DFT results

r²SCAN predicts that LiAl2RuO6 (R3) has a ΔEf of -2.3 eV per atom.

HSE06 predicts that hexagonal NaHgP (No. 194) has a ΔEf of -0.3 eV per atom.

r²SCAN gives orthorhombic Sm₂MnRu₂RhSi₄ (No. 21) a ΔEf of -0.9 eV per atom.

r²SCAN+rVV10 predicts that tetragonal NaAgIn₂Se₄ (No. 82) has a ΔEf of -0.7 eV per atom.

r²SCAN gives rhombohedral ordered Ba₀.₅Sr₁.₅NbMoO₆ (No. 155) a ΔEf of -2.9 eV per atom.

HSE06 gives RbK2AgO2 (Pnnm) a ΔEf of -0.9 eV per atom.

r²SCAN predicts that LuYN2 (R-3m) has a ΔEf of -2.0 eV per atom.

r²SCAN gives monoclinic Sr₂IrVO₆ (No. 12) a ΔEf of -2.5 eV per atom.

r²SCAN+D4 predicts that rhombohedral NH₄SiCl₃ (No. 161) has a ΔEf of -0.7 eV per atom.

PBE gives hexagonal RbTbTe₂ (No. 194) a ΔEf of -1.4 eV per atom.

r²SCAN+rVV10 gives monoclinic RuIrF₈ (No. 5) a ΔEf of -1.8 eV per atom.

PBE predicts that cubic GaTa₄Se₈ (No. 216) has a ΔEf of -0.8 eV per atom.

r²SCAN gives CuBeSb (F-43m) a ΔEf of 0.2 eV per atom.

PBE gives cubic CaSiF₆ (No. 225) a ΔEf of -3.5 eV per atom. Experiment gives CaSiF6 (tetragonal) a formation enthalpy of -2824 kJ/mol, or -3.659 eV/atom (298.15 K).

PBE gives tetragonal CaSO₄ (No. 141) a ΔEf of -2.2 eV per atom. In experiments on CaSO4 (Cmcm), the formation enthalpy is -1434.1 kJ/mol (298 K, insoluble form).

vdW-DF3-opt2 predicts that α-PtO2 (P-3m1) has a ΔEf of -0.6 eV per atom. Measurements on PtO2 (phase not stated) find a formation enthalpy of -134 kJ/mol, or -0.464 eV/atom (298 K).

r²SCAN predicts that triclinic NaAgAs₂S₄ (No. 1) has a ΔEf of -0.4 eV per atom.

PBE gives tetragonal Fe₂Co₄AlSi (No. 123) a ΔEf of -0.4 eV per atom.

r²SCAN gives tetragonal Ta₃Ni₄Ru₂Ga₃ (No. 139) a ΔEf of -0.4 eV per atom.

r²SCAN predicts that MgTiGa6 (Fm-3m) has a ΔEf of -0.1 eV per atom.

PBE gives orthorhombic SrAl₂S₄ (No. 66) a ΔEf of -1.5 eV per atom.

PBE predicts that hexagonal ScFe₆Ge₄As₂ (No. 191) has a ΔEf of -0.3 eV per atom.

r²SCAN+rVV10 gives triclinic KSnS₃ (No. 2) a ΔEf of -0.8 eV per atom.

r²SCAN predicts that rhombohedral CsAlTiO₄ (No. 166) has a ΔEf of -3.0 eV per atom.

r²SCAN+rVV10 gives AgZn2InS4 (Pc) a ΔEf of -0.8 eV per atom.

r²SCAN+U predicts that monoclinic LiFeO₂ (No. 12) has a ΔEf of -1.9 eV per atom. Experimentally, LiFeO2 (alloy, Fm-3m) has a formation enthalpy of -750.7 kJ/mol (solution calorimetry).

PBE gives monoclinic Li₂SeO₄·H₂O (No. 4) a ΔEf of -1.3 eV per atom. As measured, Li2SeO4·H2O (P21) has a formation enthalpy of -1419 kJ/mol for Li2H2SeO5 (298.15 K, National Bureau of Standards evaluation of thermochemical measurements).

r²SCAN+rVV10 predicts that Ba5P4 (Cmce) has a ΔEf of -1.3 eV per atom.

r²SCAN predicts that triclinic ordered Na₀.₄Li₀.₆N₃ (No. 2) has a ΔEf of -0.1 eV per atom.

PBE predicts that orthorhombic BaCS₃ (No. 62) has a ΔEf of -0.7 eV per atom.

r²SCAN gives VCrB (Cmcm) a ΔEf of -0.5 eV per atom.

r²SCAN+U predicts that monoclinic FeOsO₄ (No. 13) has a ΔEf of -1.4 eV per atom.